Simulation summary

| compound | symmetry | method | result | experimental value |
|---|---|---|---|---|
| SrS(100) (Fm-3m)/AlInAs2(100) (P-4m2) [zincblende (110)] interface | - | r2SCAN+rVV10 with HSE06 band edges | valence band offset (film relative to the substrate) -1.06 eV; conduction band offset (film relative to the substrate) 0.956 eV | - |
| FeB-type HfSi | - | r2SCAN | volume per atom 16.9 Å3/atom | volume 16.97 Å³/atom (diffraction) |
| HfSiO4(100) (I41/amd) deposited on InAs(110) (F-43m) | - | r2SCAN+rVV10 | interfacial work of separation 0.899 J m⁻²; minimum interfacial distance 2.26 Å; dipole-induced potential shift at the interface 0.0853 eV | - |
| Au(001) on Ti-ended Ti3SiC2(0001) (312 MAX structure) | - | r2SCAN+rVV10 | interfacial work of separation 4.25 J m⁻²; Wad (capped at 2γ_metal) 2.79 J m⁻²; equilibrium wetting angle θeq 0 °; interfacial separation 2.09 Å | - |
| NaH(100) (Fm-3m)/LiNbO3(11-20) (R3c) interface | - | r2SCAN+rVV10 with HSE06 band edges | valence band offset (film relative to the substrate) 2.13 eV; conduction band offset (film relative to the substrate) 1.99 eV | - |
| CuBeAlSi2S7 | P31 | r2SCAN | density ρ 2.46 g/cc; cohesive energy per atom 4.27 eV per atom | - |
| interface of CdSe with ZnMgTe (37.5% Zn), pseudomorphic on ZnTe(110) | - | HSE06 with spin–orbit coupling | conduction band offset (second layer relative to the first layer) 1.56 eV; valence band offset (first layer relative to the second layer) -0.495 eV; theoretical band gap Eg of the first layer 1.38 eV; theoretical band gap Eg of the second layer 2.44 eV | - |
| NaI(110) (Fm-3m)/CsS(101) (Immm) interface, lattice match 2 | - | r2SCAN+rVV10 with HSE06 band edges | valence band offset (film relative to the substrate) -0.516 eV; conduction band offset (film relative to the substrate) 1.25 eV | - |